* silver (Ag) in R-3m, #166: PBEsol average volume per atom 16.7 A^3/atom [observed: Ag (Fm-3m): volume = 17.06 Å³/atom (diffraction)]
* HfSSe in P-3m1, sheet, 4 layers: PBEsol ionization energy 5.85 eV
* MoAsP in Cm, #8: LAK (remark: doubtful: it includes the strain energy of another functional's geometry) ΔH_f -0.25 eV/atom
* γ-copper(I) iodide(1 1 0) in F-43m, #216, 4.2 Å thin film: PET-MAD-S 1.6+D3(BJ) (machine-learned potential) E_surf 0.28 J m-2
* Hf2ZrTi2N5(0 1 0) in Imm2, #44, 4.4 Å thin film: PBEsol mean nearest-neighbour (NN) spacing 2.135 Å, geometric slab thickness excluding atomic radii 2.453 Å, minimum nearest-neighbour distance 2.094 Å
* SnSiO4 in Pnc2, #30: MACE-MPA-0 (machine-learned potential) average volume per atom 10.2 A^3/atom
* Na3CuI4 in P-43m, #215: r2SCAN ΔH_f -1.19 eV/atom
* zirconium germanate (ZrGeO4) in P4/nbm, #125, bismuth on the germanium site (Bi_{Ge}), substituted fraction x = 1/4: r2SCAN total spin moment m_s of the cell 1 μ_B, maximum local spin moment 0.137 μ_B
* Cs3CuO in P63/mmc, #194, nitrogen on the oxygen site (N_{O}), substituted fraction x = 1/6: WC maximum local spin moment 0.864 μ_B
* 2H-molybdenum diselenide, tungsten on the molybdenum site (W_{Mo}), substituted fraction x = 1/8: r2SCAN+D3(BJ) substitution energy E_sub 0.40 eV
* AlCu, (11-20) surface slab, roughly 8 Å in thickness, outermost Al sites occupied by In: LDA (remark: doubtful) N(E) within ~0.2 eV of E_F 0.270 states/eV per atom
* Na2Au in I4/mcm, #140: LDA N(E) within ~0.2 eV of E_F 0.299 states/eV per atom
* BaPb(1 0 0) in Cmcm, #63, 7.9 Å thin film: PBEsol electron work function 3.11 eV
* NbW2C2N in P3m1, #156, oxygen on the nitrogen site (O_{N}), substituted fraction x = 1/4: BLYP N(E) within ~0.4 eV of E_F 0.149 states/eV per atom
* Ti6C5N in C2/m, (010) surface, 9.0 Å film: LDA mean nearest-neighbour (NN) spacing 2.055 Å, geometric slab thickness excluding atomic radii 7.497 Å, minimum nearest-neighbour distance 1.976 Å
* TaNbCo6 in P4/mmm, Ti substituting for Ta, 1 in 4: PBE substitution energy E_sub -0.11 eV